First-principles data

Calculations on cubic B<sub>4</sub>Sb<sub>3</sub>P [P-43m] with DFT (PBEsol) yield a ΔH<sub>f</sub> of 0.26 eV atom⁻¹.
Calculations on trigonal ZrTa<sub>3</sub>Nb<sub>4</sub>N<sub>8</sub> [P3m1] (at 6 GPa) with MS2 yield a density of states within about 0.4 eV of the Fermi energy of 0.218 states/eV per atom.
With PBE+U, we obtain for trigonal AgCdCrF<sub>6</sub> [P-31c] a V/N of 14.5 Å3/atom.
Calculations on monoclinic strontium gallate [Cc] with DFT (PBE) (remark: doubtful: it includes the strain energy of another functional's geometry) yield a ΔH<sub>f</sub> of -2.17 eV atom⁻¹.
Calculations on B32 LiGa with r2SCAN meta-GGA (remark: without LO-TO splitting) yield a top zone-centre optical mode of 360 cm⁻¹.
Calculations on tetragonal Sr<sub>2</sub>CeWS<sub>6</sub> [P4/mmm] with DFT (PBEsol) yield a lattice constant a of 4.962 angstrom, a c of 9.921 angstrom, a theoretical density of 4.701 g/cm3, an average nearest-neighbor distance ⟨d<sub>NN</sub>⟩ of 2.634 angstrom, a minimum first-shell coordination distance d<sub>min</sub> of W of 2.349 angstrom and a maximum distance from W to its first-shell neighbors of 2.481 angstrom.
Calculations on trigonal Pd<sub>2</sub>AlSi<sub>2</sub> [P-3m1] with PW91 yield a density of states within about 0.2 eV of the Fermi energy of 0.417 states/eV per atom.
Calculations on TiSnS4 [Imma] (+2% uniaxial strain along [100], other dimensions held) with r2SCAN meta-GGA yield a calculated minimum direct energy gap of 0.292 eV.
Calculations on 1T-rhodium ditelluride (+2.4% biaxial strain in the (0001) plane) with DFT (PBE) yield a V/N of 26.8 Å3/atom. When unstrained RhTe2 (Pa-3) is measured, the volume is 22.27 Å³/atom (diffraction).
With DFT (PBEsol), we obtain for periclase (magnesium oxide) (+2.4% biaxial strain in the (001) plane) a static dielectric constant of 12.3. In the lab, unstrained MgO (Fm-3m) shows a static permittivity of 9.83.
Calculations on tetragonal gadolinium nickel borocarbide [I4/mmm] with DFT (PBE) yield a net magnetization of 1.17 Bohr magnetons per atom. Measurements on it find a saturation moment per atom of 1.2 μB (single crystal, in a saturating field, 1.5 K, extraction magnetometry).
Calculations on 2H-silicon carbide (+1.5% biaxial strain in the (0001) plane, other dimensions held) with PET-OMat-S (machine-learned potential) yield a lowest zone-center optical phonon frequency (negative if imaginary) of 257.9 cm⁻¹.